DFT results

## ordered Sn0.5Ge0.5SSe, 2D sheet, -1% uniaxial strain along a shortest lattice vector
WC results
electron affinity: 5.51 eV

## Al2Ga4InYN8 (#6), +2.4% uniaxial strain along [100]
LDA results
hole mass (harmonic mean over directions): 0.860 m_e

## Ga2MgGeN4 (#82), -0.75% biaxial strain in the (001) plane
PBEsol results
lattice constant a: 4.470 Å
lattice constant c: 9.172 Å
density: 5.299 g/cm³
mean distance to the nearest neighbour: 1.915 Å
shortest distance from Ge to its first shell of neighbours: 1.876 Å
longest distance from Ge to its first shell of neighbours: 1.876 Å

## In3GaP4 (Cm), +0.5% biaxial strain in the (100) plane
PBE results
longest distance from In to its first shell of neighbours: 2.610 Å
strain normal to the (100) plane: -0.235 %

## La2FeAlO6 (P4/mmm), at 5 GPa
BLYP results
remark: doubtful
largest spin moment on one atom: 2.052 μB

## MoAs2 (I4/mmm)
PBE+D3(BJ) results
volume: 15.7 Å³ per atom
experiment: MoAs2 (C2): volume 16.77 Å³/atom (diffraction)

## Ag2LiSb (#225)
PBEsol results
density of states within about 0.2 eV of the Fermi level: 0.120 states/eV per atom

## TiSn2S3Se3 (P3m1), +2.4% biaxial strain in the (0001) plane
PET-OMat-S+D3(BJ) (machine-learned potential) results
energy relative to the unstrained cell: 11.22 meV/atom
mean in-plane stress, positive in tension: 3.087 GPa

## CdCl2, sheet
PBEsol results
electron affinity: 3.92 eV

## Ga2SrSe4 (#66)
PBEsol results
volume: 26.1 Å³ per atom

## ordered Ba0.5Sr0.5RuO3 (#44), -1.6% biaxial strain in the (001) plane
PBE results
magnetic moment: 0.38 μB per atom

## PtCo7Fe2 (#156)
PBEsol results
magnetic moment: 1.68 μB per atom

## Zn2CdS2Se (#156), -2.4% biaxial strain in the (0001) plane
PBE+D3(BJ) results
hole mass (harmonic mean over directions): 0.343 m_e

## ordered GaSe0.875S0.125 (#156)
PET-MAD-S 1.6+D3(BJ) (machine-learned potential) results
formation energy: -0.70 eV per atom

## Ge3Si (P-6m2), -3% uniaxial strain along [0001]
GFN1-xTB (tight binding) results
volume: 23.3 Å³ per atom

## ordered Zr0.25Ti0.75O2 (#3)
r2SCAN results
volume: 10.8 Å³ per atom

## GeSi3 (P21/m), at 4.5 GPa
PBE results
longest distance from Ge to its first shell of neighbours: 2.403 Å
change in volume: -4.806 %

## RuPtAgAl (P4/nmm)
PBEsol results
remark: doubtful
magnetic moment: 0.08 μB per atom

## cubic Laves phase BiAu2, at 1.5 GPa
rVV10 results
volume: 22.2 Å³ per atom
experiment: BiAu2 (Fd-3m) at ambient pressure: volume 20.87 Å³/atom (diffraction)

## NaOH (#57)
PBE results
energy relative to the Cmcm structure: 7.51 meV/atom

## hexagonal TiBaO3, +1% uniaxial strain along [0001]
PBE results
hole mass (harmonic mean over directions): 3.229 m_e
energy relative to the unstrained cell: 1.072 meV/atom
uniaxial stress, positive in tension: 2.517 GPa

## PdPtSi2 (#11)
rev-vdW-DF2 results
remark: doubtful: it includes the strain energy of another functional's geometry
formation energy: -0.59 eV per atom

## rock-salt RbF
GW (G0W0 from LDA) results
calculated band gap: 8.99 eV
experiment: band gap 10.3 eV (NaCl structure)

## TiLi4H4 (#87)
PBEsol results
density of states within about 0.2 eV of the Fermi level: 0.319 states/eV per atom
spin polarisation near the Fermi level: 16.03 %
largest spin moment on one atom: 1.384 μB